First-principles data

B6N5As (#8)
functional: GFN1-xTB (tight binding)
GH: 238.5 GPa
VRH Young's modulus: 565.3 GPa
Poisson's ratio (Voigt–Reuss–Hill average): 0.185
theoretical Vickers hardness (Hv, empirical model): 36.01 GPa
longitudinal wave velocity of the polycrystalline aggregate: 12.33 km s⁻¹

Sr2NbSnO6 (P4/m)
functional: MACE-MPA-0 (machine-learned potential)
GH: 70.22 GPa
VRH Young's modulus: 177.4 GPa
single-crystal elastic constant C11: 198.4 GPa
single-crystal elastic constant C12: 81.43 GPa
single-crystal elastic constant C13: 78.54 GPa
single-crystal elastic constant C33: 254.5 GPa

Co6ZnGeC2 (#123)
functional: MACE-MPA-0 (machine-learned potential)
GH: 81.41 GPa
VRH Young's modulus: 216.2 GPa
single-crystal elastic constant C11: 388.1 GPa
single-crystal elastic constant C12: 120.2 GPa
single-crystal elastic constant C13: 128.0 GPa
single-crystal elastic constant C33: 358.8 GPa

SrZnF4 (Cmc21)
functional: DFT-PBEsol
GH: 26.66 GPa
VRH Young's modulus: 71.02 GPa
Poisson's ratio (Voigt–Reuss–Hill average): 0.332
longitudinal wave velocity of the polycrystalline aggregate: 4.778 km s⁻¹
shear sound speed (polycrystalline): 2.396 km s⁻¹

Nb7Pt6 (R-3m)
functional: SevenNet-0 (machine-learned potential)
GH: 24.24 GPa
VRH Young's modulus: 69.97 GPa
single-crystal elastic constant C11: 266.9 GPa
single-crystal elastic constant C12: 173.5 GPa
single-crystal elastic constant C13: 168.1 GPa
single-crystal elastic constant C33: 302.0 GPa

CSi9 (#119)
functional: SevenNet-l3i5 (machine-learned potential)
GH: 47.67 GPa
VRH Young's modulus: 123.4 GPa
single-crystal elastic constant C11: 153.0 GPa
single-crystal elastic constant C12: 53.06 GPa
single-crystal elastic constant C13: 81.79 GPa
single-crystal elastic constant C33: 169.1 GPa

ordered Sn0.5Ge0.5O2 (#65)
functional: PET-OMat-S (machine-learned potential)
GH: 89.81 GPa
VRH Young's modulus: 232.0 GPa

Fe2CoPt (#47)
functional: EAM (force field)
GH: 40.50 GPa
VRH Young's modulus: 112.5 GPa
Poisson's ratio (Voigt–Reuss–Hill average): 0.390
longitudinal wave velocity of the polycrystalline aggregate: 4.195 km s⁻¹
shear sound speed (polycrystalline): 1.785 km s⁻¹
Debye temperature derived from elastic moduli: 262.8 K

β-InSe (P63/mmc), started as P63/mmc
functional: PBE+D3(BJ)
GH: 14.10 GPa
VRH Young's modulus: 35.97 GPa
single-crystal elastic constant C11: 62.37 GPa
single-crystal elastic constant C12: 20.54 GPa
single-crystal elastic constant C13: 12.04 GPa

WNb (#221)
functional: PET-OMat-S (machine-learned potential)
GH: 56.06 GPa
VRH Young's modulus: 155.4 GPa
single-crystal elastic constant C11: 334.1 GPa
single-crystal elastic constant C12: 172.7 GPa
single-crystal elastic constant C44: 43.76 GPa
Poisson's ratio (Voigt–Reuss–Hill average): 0.386

In2GaAlO6 (#146)
functional: SevenNet-0 (machine-learned potential)
GH: 67.84 GPa
VRH Young's modulus: 177.8 GPa
single-crystal elastic constant C11: 296.8 GPa
single-crystal elastic constant C12: 140.1 GPa
single-crystal elastic constant C13: 89.19 GPa
single-crystal elastic constant C33: 211.3 GPa

RuCu2Al6 (#139)
functional: PET-OMAD-S (machine-learned potential)
GH: 41.01 GPa
VRH Young's modulus: 109.2 GPa
single-crystal elastic constant C11: 158.0 GPa
single-crystal elastic constant C12: 78.58 GPa
single-crystal elastic constant C13: 85.47 GPa
single-crystal elastic constant C33: 152.9 GPa

In5AlN4P2 (#8)
functional: DFT-PBE
remark: doubtful
GH: 43.92 GPa
VRH Young's modulus: 114.0 GPa
Poisson's ratio (Voigt–Reuss–Hill average): 0.298
theoretical Vickers hardness (Hv, empirical model): 6.632 GPa
longitudinal wave velocity of the polycrystalline aggregate: 5.273 km s⁻¹
shear sound speed (polycrystalline): 2.829 km s⁻¹

FeZn3Ni3Ge (#99)
functional: MACE-MPA-0 (machine-learned potential)
GH: 42.15 GPa
VRH Young's modulus: 113.4 GPa
single-crystal elastic constant C11: 158.6 GPa
single-crystal elastic constant C12: 115.4 GPa
single-crystal elastic constant C13: 101.2 GPa
single-crystal elastic constant C33: 152.2 GPa

AgPtCu (#156)
functional: EAM (force field)
GH: 50.68 GPa
VRH Young's modulus: 136.4 GPa
single-crystal elastic constant C11: 256.2 GPa
single-crystal elastic constant C12: 131.8 GPa
single-crystal elastic constant C13: 88.23 GPa
single-crystal elastic constant C33: 213.9 GPa

cubic PbTiO3 (#221), Pm-3m starting model
functional: DFT (LDA)
GH: 105.8 GPa
VRH Young's modulus: 271.3 GPa
relative energy vs. the P4mm polymorph: 17.44 meV/atom
Poisson's ratio (Voigt–Reuss–Hill average): 0.282
longitudinal wave velocity of the polycrystalline aggregate: 6.366 km s⁻¹
observed: PbTiO3 (P4mm): Young's modulus = 81 GPa (298 K); PbTiO3 (phase not stated): Poisson's ratio = 0.2 (approximate, ceramic with PbTiO3 main phase)

wurtzite ZnS (P63mc)
functional: Stillinger-Weber (force field)
GH: 22.24 GPa
VRH Young's modulus: 61.03 GPa
single-crystal elastic constant C11: 111.2 GPa
single-crystal elastic constant C12: 64.93 GPa
single-crystal elastic constant C13: 63.09 GPa
single-crystal elastic constant C33: 111.2 GPa
observed: shear modulus = 33.3 GPa (single crystal), Young's modulus = 87.3 GPa (single crystal), C11 = 122 GPa (single crystal, ultrasonic), C12 = 66.3 GPa, C13 = 46 GPa (single crystal, ultrasonic), C33 = 140 GPa (single crystal, ultrasonic)

AgInFe4O8 (F-43m)
functional: MACE-MPA-0 (machine-learned potential)
remark: not the ground state
GH: 40.40 GPa
VRH Young's modulus: 110.4 GPa
single-crystal elastic constant C11: 173.6 GPa
single-crystal elastic constant C12: 119.4 GPa
single-crystal elastic constant C44: 52.80 GPa

ordered Ba0.5Sr0.5H2 (#123)
functional: PET-MAD-S 1.6 (machine-learned potential)
GH: 28.39 GPa
VRH Young's modulus: 65.15 GPa
single-crystal elastic constant C11: 68.71 GPa
single-crystal elastic constant C12: 5.86 GPa
single-crystal elastic constant C13: 15.62 GPa
single-crystal elastic constant C33: 66.06 GPa

CdHgSe2 (P-4m2)
functional: RPBE
GH: 12.58 GPa
VRH Young's modulus: 34.16 GPa
single-crystal elastic constant C11: 62.41 GPa
single-crystal elastic constant C12: 23.49 GPa
single-crystal elastic constant C13: 35.05 GPa
single-crystal elastic constant C33: 48.48 GPa

InAl2As3 (#156), at the lattice parameters of InAl2Sb3
functional: DFT-PBE
remark: doubtful
GH: 21.60 GPa
VRH Young's modulus: 44.40 GPa
single-crystal elastic constant C11: 43.47 GPa
single-crystal elastic constant C12: 4.69 GPa
single-crystal elastic constant C13: -1.91 GPa
single-crystal elastic constant C33: 52.32 GPa

low quartz (SiO2)
functional: DFT-PBEsol
GH: 39.33 GPa
VRH Young's modulus: 83.37 GPa
relative energy vs. the C2221 polymorph: -0.65 meV/atom
observed: shear modulus = 45 GPa (quartz), Young's modulus = 76 GPa (quartz, single crystal, whisker, tensile along whisker axis)

ScIn2AlN4 (#12)
functional: MACE-MPA-0 (machine-learned potential)
GH: 105.2 GPa
VRH Young's modulus: 265.6 GPa
Poisson's ratio (Voigt–Reuss–Hill average): 0.263
longitudinal wave velocity of the polycrystalline aggregate: 7.122 km s⁻¹
shear sound speed (polycrystalline): 4.040 km s⁻¹
Debye temperature derived from elastic moduli: 592.1 K

KGe3P3 (#26)
functional: SevenNet-l3i5 (machine-learned potential)
GH: 9.85 GPa
VRH Young's modulus: 24.66 GPa
Poisson's ratio (Voigt–Reuss–Hill average): 0.252
longitudinal wave velocity of the polycrystalline aggregate: 3.032 km s⁻¹
shear sound speed (polycrystalline): 1.745 km s⁻¹
Debye temperature derived from elastic moduli: 195.6 K

wurtzite AlAs (#186), at the lattice parameters of GaAs
functional: MACE-MPA-0 (machine-learned potential)
GH: 34.55 GPa
VRH Young's modulus: 90.93 GPa
single-crystal elastic constant C11: 129.7 GPa
single-crystal elastic constant C12: 62.71 GPa
single-crystal elastic constant C13: 50.01 GPa
single-crystal elastic constant C33: 156.2 GPa
observed: unstrained AlAs (F-43m): shear modulus = 44 GPa, Young's modulus = 116 GPa

3R-WS2 (R3m)
functional: DFT (LDA)
GH: 54.40 GPa
VRH Young's modulus: 130.6 GPa
single-crystal elastic constant C11: 270.4 GPa
single-crystal elastic constant C12: 62.17 GPa
single-crystal elastic constant C13: 20.03 GPa
observed: WS2 (P63/mmc): Young's modulus = 302.4 GPa (monolayer)

SrSi2 (P4132)
functional: PET-OMat-S (machine-learned potential)
GH: 29.92 GPa
VRH Young's modulus: 76.70 GPa
relative energy vs. the P4332 polymorph: 0.01 meV/atom
Poisson's ratio (Voigt–Reuss–Hill average): 0.282
longitudinal wave velocity of the polycrystalline aggregate: 5.394 km s⁻¹
shear sound speed (polycrystalline): 2.974 km s⁻¹

rock-salt GeS (Fm-3m)
functional: DFT-PBEsol
GH: 53.91 GPa
VRH Young's modulus: 129.5 GPa
single-crystal elastic constant C11: 199.7 GPa
single-crystal elastic constant C12: 8.33 GPa
single-crystal elastic constant C44: 35.98 GPa
Poisson's ratio (Voigt–Reuss–Hill average): 0.201

VSiC2 (#156)
functional: PET-MAD-S 1.6 (machine-learned potential)
GH: 106.4 GPa
VRH Young's modulus: 273.3 GPa
single-crystal elastic constant C11: 374.9 GPa
single-crystal elastic constant C12: 111.0 GPa
single-crystal elastic constant C13: 134.6 GPa
single-crystal elastic constant C33: 394.7 GPa

MgY2NiAu (#65)
functional: PET-OMat-S (machine-learned potential)
GH: 24.52 GPa
VRH Young's modulus: 65.80 GPa
Poisson's ratio (Voigt–Reuss–Hill average): 0.342
longitudinal wave velocity of the polycrystalline aggregate: 3.849 km s⁻¹
shear sound speed (polycrystalline): 1.887 km s⁻¹
Debye temperature derived from elastic moduli: 224.9 K

YScInN3 (#65)
functional: PET-OMAD-S (machine-learned potential)
GH: 109.1 GPa
VRH Young's modulus: 268.5 GPa
highest Γ-point phonon frequency of the simulation cell: 572.2 cm^-1
energy relative to the I4mm ordering: 12.17 meV/atom

trigonal Te (P3121)
functional: SevenNet-0 (machine-learned potential)
remark: doubtful: it relaxed to a cell whose proportions differ from the given one's by over 8%
GH: 3.38 GPa
VRH Young's modulus: 7.14 GPa
single-crystal elastic constant C11: 16.42 GPa
single-crystal elastic constant C12: 4.19 GPa
single-crystal elastic constant C13: 0.50 GPa
single-crystal elastic constant C33: 0.50 GPa
observed: shear modulus = 16 GPa (trigonal), Young's modulus = 41.4 GPa, C11 = 33 GPa, C12 = 8.45 GPa (single crystal), C13 = 24.9 GPa (trigonal, single crystal, constant electric field), C33 = 71.7 GPa (trigonal, single crystal, 298 K)